Computed values

r2SCAN+U+rVV10 run on CrOCl (chromium(III) oxychloride) (Pmmn, No. 59), (001) facet finished: E_surf = 0.13 J m-2
r²SCAN run on Yb2Pa2O7 (ytterbium protactinium oxide) (Fd-3m, No. 227) finished: density = 9.58 g/cc, E_hull (compound itself excluded from the hull) = 116 meV per atom, E_coh per atom = 7.01 eV atom⁻¹, total DOS at the Fermi energy = 1.02 per eV per atom
r²SCAN run on NdCo2Si2 (neodymium cobalt silicide) (I4/mmm, No. 139), (001) facet, nonmagnetic calculation finished: E_surf = 1.62 J m-2
r²SCAN run on Hf-Pd-Au compound Hf9Pd4Au (P4/mmm, No. 123), (001) facet finished: E_surf = 1.61 J m-2
r2SCAN+U run on NaCaMnV2(PO4)3 (C2/c) finished: V/N = 11.4 A^3/atom
HSEsol run on Mg4Be3ZnH16 (magnesium beryllium zinc hydride) (Pm, No. 6) finished: theoretical direct band gap = 4.71 eV, density = 1.57 g/cc, E_hull (compound itself excluded from the hull) = 18 meV per atom
r²SCAN run on Ti2C (P-3m1), (01-12) surface finished: E_surf = 2.03 J m-2
r²SCAN run on ScHf2N (scandium hafnium nitride) (R-3m, No. 166) finished: G-modulus = 88 GPa, modulus of elasticity = 217 GPa
r²SCAN run on Ba2NiGe2 (barium nickel germanide) (Cmmm, No. 65) finished: density = 5.96 g/cc, E_hull (compound itself excluded from the hull) = 48 meV per atom, E_coh per atom = 3.87 eV atom⁻¹, total DOS at the Fermi energy = 0.54 per eV per atom
r2SCAN+U+rVV10 run on MnCrHfO7 (manganese chromium hafnium oxide) (R-3, No. 148) finished: bulk modulus B = 57 GPa
r2SCAN+rVV10 run on K2Rh3Te6 (C2/m) finished: theoretical VBM–CBM gap = 0.00 eV
r²SCAN run on Zr7C3O6 (P-31m) finished: V/N = 13.5 A^3/atom
r²SCAN run on ScW2B4 (Immm) finished: V/N = 10.0 A^3/atom
r2SCAN+rVV10 run on Eu3IrC4 (europium iridium carbide) (C2/m, No. 12) finished: V/N = 17.2 A^3/atom
r²SCAN run on SnRu2Zr3LaBaS (P4/nmm, No. 129) (remark: the magnetic order is undecided) finished: largest atom-resolved magnetic moment = 0.27 μB, magnetic polarization J = 0.00 T, abs((N_↑ − N_↓)/(N_↑ + N_↓)) at E_F = 0.00 %, energy of the lowest non-ferromagnetic order relative to the ferromagnetic state = -3 meV per magnetic atom
r2SCAN+rVV10 run on ordered K0.75Li0.25Si (P213, No. 198) finished: density = 1.70 g/cc, E_hull (compound itself excluded from the hull) = 32 meV per atom, E_coh per atom = 3.11 eV atom⁻¹
r2SCAN+rVV10 run on Li2VF6 (lithium vanadium fluoride) (R-3, No. 148) (remark: the magnetic order is undecided) finished: largest atom-resolved magnetic moment = 0.79 μB, magnetic polarization J = 0.13 T, energy of the lowest non-ferromagnetic order relative to the ferromagnetic state = 0.0 meV per magnetic atom
HSE06 run on CaNdAlO4 (calcium neodymium aluminum oxide) (Pnma, No. 62) (remark: 4f levels left out) finished: theoretical direct band gap = 5.52 eV, bandgap calculated with spin–orbit coupling (SOC) = 5.36 eV
r2SCAN+rVV10 run on KSr7Bi3Te3 (potassium strontium bismuth telluride) (R3, No. 146), (02-21) facet (remark: may be polar) finished: E_surf = 0.62 J m-2
r²SCAN run on Sn8AlBePd39Sc7 (Imm2, No. 44) finished: formation energy from the elements = -0.68 eV atom⁻¹
HSE06 run on LiCuZnTe2 (lithium copper zinc telluride) (P-4m2, No. 115), nonmagnetic calculation finished: formation energy from the elements = -0.51 eV atom⁻¹
r²SCAN run on GaAl2N3 (gallium aluminum nitride) (Cc, No. 9) finished: theoretical direct band gap = 3.94 eV; vs expt.: GaAl2N3 (alloy, P63mc): band gap 4.87 eV (film, optical transmittance and reflectance)
r2SCAN+rVV10 run on NiNb3F18 (nickel niobium fluoride) (P321, No. 150) finished: largest atom-resolved magnetic moment = 0.87 μB, magnetic polarization J = 0.04 T, energy of the lowest non-ferromagnetic order relative to the ferromagnetic state = 18 meV per magnetic atom
HSE06+D3 run on Cs2K5SbTe2 (I4/mmm) finished: V/N = 40.2 A^3/atom
r²SCAN run on PmB4 (P4/mbm) finished: G-modulus = 160 GPa, modulus of elasticity = 371 GPa
HSE06+D3 run on Mo3Nb2S8Cl2 (R3m, No. 160) finished: theoretical direct band gap = 1.41 eV, density = 5.17 g/cc
r²SCAN run on Ti2Pt2N (titanium platinum nitride) (P-3m1, No. 164) finished: density = 12.61 g/cc, E_coh per atom = 6.32 eV atom⁻¹, total DOS at the Fermi energy = 0.567 per eV per atom
r²SCAN run on w-aluminum nitride finished: density = 3.27 g/cc, E_hull (compound itself excluded from the hull) = -1623 meV per atom, E_coh per atom = 5.82 eV atom⁻¹; vs expt.: density 3.27 g/cm³ (wurtzite, ceramic), cohesive energy 5.8 eV per atom (wurtzite)
HSE06 run on AlMgAsTe (Pna21, No. 33) finished: theoretical direct band gap = 2.79 eV, bandgap calculated with spin–orbit coupling (SOC) = 2.60 eV, density = 3.77 g/cc, E_hull (compound itself excluded from the hull) = 116 meV per atom
B3LYP run on Li3GeBO5 (Pna21, No. 33) finished: theoretical direct band gap = 6.97 eV, bandgap calculated with spin–orbit coupling (SOC) = 6.92 eV, density = 3.35 g/cc
HSE06 run on AlZn3CuSe2S3 (C222, No. 21) finished: formation energy from the elements = -0.93 eV atom⁻¹
r²SCAN run on Mg11Zn4VS16 (magnesium zinc vanadium sulfide) (I4/mmm, No. 139) finished: density = 3.30 g/cc, E_hull (compound itself excluded from the hull) = 92 meV per atom, E_coh per atom = 3.78 eV atom⁻¹, total DOS at the Fermi energy = 0.08 per eV per atom